Simulation summary

Task: estimate the PBEsol result for Sc$_2$RhPd(110) surface (P4/mmm) (film 9.0 angstroms in thickness).
Answer: density of states within about 0.2 eV of the Fermi energy 0.671 states/eV per atom

Q: What does LDA give for Co$_4$NiAl$_5$ (P4/mmm)?
A: The density of states within about 0.2 eV of the Fermi energy is 0.537 states/eV per atom.

Q: What does r2SCAN give for Mn$_2$Pd$_6$Ag (C2/m) (remark: not the ground state)?
A: The total magnetic moment per atom is 1.09 Bohr magnetons per atom.

Task: estimate the PBEsol result for NiAg$_2$Al$_5$(11$\bar{2}$0) surface (R3m) (film 7.1 angstroms in thickness) (remark: doubtful: the cells may differ in a second way, such as a distortion that only some of them made, so their differences needn't come from the stated change).
Answer: density of states within about 0.2 eV of the Fermi energy 0.566 states/eV per atom

Task: estimate the SCAN result for Mg4CdTe5 (R3m).
Answer: hole effective mass (harmonic mean over directions) 0.402 m_0

Q: What does r2SCAN give for W$_{Sc}$ in ScGaAl (P$\bar{6}$m2) (site fraction 1/12)?
A: The density of states within about 0.4 eV of the Fermi energy is 0.344 states/eV per atom.

Q: What does r2SCAN give for Cd substituting for Zn (site 2 of 5) in Ag3CuZn12 (P4/mmm) (4.17% Cd)?
A: The a is 3.893 Å, the unit cell dimension c is 15.41 Å, the ⟨d⟩ from the doped site to its 12 NNs is 2.816 Å and the change in average atomic volume is 1.515 %.

Q: What does LDA give for Sc$_2$Cu$_2$In (P4/mbm)?
A: The density of states within about 0.2 eV of the Fermi energy is 0.786 states/eV per atom.

Task: estimate the LDA result for V$_9$Zn$_2$Si$_{16}$ (P1) (widely separated impurity pair) (remark: doubtful: it includes the strain energy of another functional's geometry).
Answer: pair association energy (negative favors association) 0.214 eV

Q: What does r2SCAN give for InAu$_2$SbBi$_2$ (R3m)?
A: The lowest optical-branch frequency at the BZ center (negative for an imaginary mode) is 28.35 cm-1.

Q: What does r2SCAN give for Si$_3$C$_2$ (Imm2)?
A: The ΔH$_f$ is -0.06 eV/atom.

Task: estimate the r2SCAN result for Ag$_{Cu}$ (next to 2 Cu) in La$_3$NiCu$_3$ (P$\bar{1}$) (site fraction 1/12).
Answer: a 4.006 Å, unit-cell parameter b 5.776 Å, unit cell dimension c 14.99 Å, ⟨d⟩ from the doped site to its 2 NNs 2.808 Å and change in average atomic volume 1.315 %

Q: What does HSE06 give for LaYBi$_2$ (R$\bar{3}$m)?
A: The calculated band gap is 0.00 eV.

Q: What does PBEsol+DMFT give for La$_2$RuRh$_3$Si$_2$P$_2$ (C2)?
A: The long-time d-shell moment in the paramagnet (maximum over sites) is 0.103 μB, the largest instantaneous d-shell magnetic moment is 1.453 μB and the m*/m$_{band}$ is 1.090.

Task: estimate the HSEsol result for the (100) surface of Li$_2$ZrO$_3$ (lithium zirconate) (Cmmm) (film 8.4 angstroms in thickness).
Answer: calculated band gap 5.63 eV
In the lab, bulk Li2ZrO3 (C2/c) shows a smallest direct gap of 5.5 eV (powder, UV-vis diffuse reflectance).

Q: What does r2SCAN give for Zn substituting for Al in NiAl (I41/amd) (1 in 18)?
A: The a is 3.463 Å, the unit cell dimension c is 7.912 Å, the ⟨d⟩ from the doped site to its 12 NNs is 2.573 Å and the change in average atomic volume is -0.110 %.